AlBiTiScO₆ (R3), -1.6% biaxial strain parallel to (0001)
functional: PBEsol
calculated band gap: 0.00 eV

ordered In₀.₅Al₀.₅N (P3m1)
functional: GW (G0W0 from LDA)
calculated band gap: 1.90 eV
experiment: In0.5Al0.5N (alloy, wurtzite, P63mc): optical gap 2.56 eV (film, sputtered on sapphire, degenerate n-type 10^20-10^21 cm-3, Burstein-Moss shifted)

NaBiO2 (P4mm)
functional: HSE06@PBE
calculated band gap: 2.16 eV

WSSe (P-3m1), +2% biaxial strain in the (0001) plane
functional: optB88-vdW
calculated band gap: 0.20 eV
experiment: WSSe (P3m1): optical gap 1.9 eV (film, 1 layer, 0 K, photoluminescence)